DFT results

## In4AlAs5 (R3m)
DFT (PBE) results
density: 5.045 g/cm³
mean distance to the nearest neighbour: 2.614 Å
lattice constant a: 4.311 Å
lattice constant c: 52.82 Å
mean distance from the As site to its 4 nearest neighbours: 2.641 Å

## Y6ScGaN8 (P2/m), -2.4% biaxial strain in the (001) plane
DFT (PBEsol) results
energy relative to the unstrained cell: 19.56 meV/atom
mean in-plane stress, positive in tension: -10.06 GPa

## Ge2SeTe (#123)
LAK results
volume: 26.3 Å³/atom

## ScInN2 (scandium indium nitride) (#166), -3.6% equibiaxial strain in (0001)
PET-OMat-S (machine-learned potential) results
volume: 11.6 Å³/atom

## zincblende GeSi
MS2 results
remark: doubtful: it includes the strain energy of another functional's geometry
energy relative to the Cm structure: 18.34 meV/atom

## NaLiBi2O6 (sodium lithium bismuth oxide) (#146)
revPBE results
remark: doubtful: it includes the strain energy of another functional's geometry
formation energy: -1.06 eV/atom

## LuRe4Al8 intermetallic (#139), 4 GPa
DFT (PBEsol) results
density of states within about 0.4 eV of the Fermi level: 0.362 states/eV per atom

## HgCd2SeTe2 (P3m1)
Stillinger-Weber (force field) results
volume: 31.7 Å³/atom

## tetragonal tungstia (#129), uniaxial [001] strain of +0.75%
DFT (PBEsol) results
lattice constant a: 5.331 Å
lattice constant c: 3.943 Å
density: 6.872 g/cm³
mean distance to the nearest neighbour: 1.835 Å
shortest distance from O to its first shell of neighbours: 1.769 Å
longest distance from O to its first shell of neighbours: 1.901 Å
observed: unstrained WO3 (monoclinic, P21/c): density 7.2 g/cm³; unstrained WO3 (α (tetragonal), P4/nmm): a = 5.25, c = 3.915 Å (phase stable 720 to 900 C)

## MgS2Te2Zn3 (#156)
PET-OMAD-S (machine-learned potential) results
shear modulus (Hill average): 22.82 GPa
Young's modulus (Hill average): 60.10 GPa
elastic constant C11: 87.34 GPa
elastic constant C12: 42.95 GPa
elastic constant C13: 33.79 GPa
elastic constant C33: 96.56 GPa

## gallium sesquioxide (Ga2O3) (#206)
PET-OMAD-S (machine-learned potential) results
volume: 10.0 Å³/atom
observed: Ga2O3 (C2/m): volume 10.44 Å³/atom (273 K, diffraction)

## rocksalt vanadium(III) nitride
TPSS results
formation energy: -1.03 eV/atom
observed: formation enthalpy -217.2 kJ/mol (298 K)

## In3GaP4 (indium gallium phosphide) (#115)
PBE+D3 results
volume: 24.5 Å³/atom

## C2Co5GeMg2 (#127)
DFT (PBE) results
volume: 10.6 Å³/atom

## InGa3Al2Sb6 (indium gallium aluminum antimonide) (#156)
PET-OMAD-S (machine-learned potential) results
volume: 29.7 Å³/atom

## cubic strontium titanium trioxide, -0.8% equibiaxial strain in (001)
DFT (PBE) results
density: 5.032 g/cm³
mean distance to the nearest neighbour: 2.122 Å
shortest distance from O to its first shell of neighbours: 1.955 Å
longest distance from O to its first shell of neighbours: 1.981 Å
strain normal to the (001) plane: 0.514 %
observed: unstrained SrTiO3 (Pm-3m): density 5110 kg/m³ (298 K)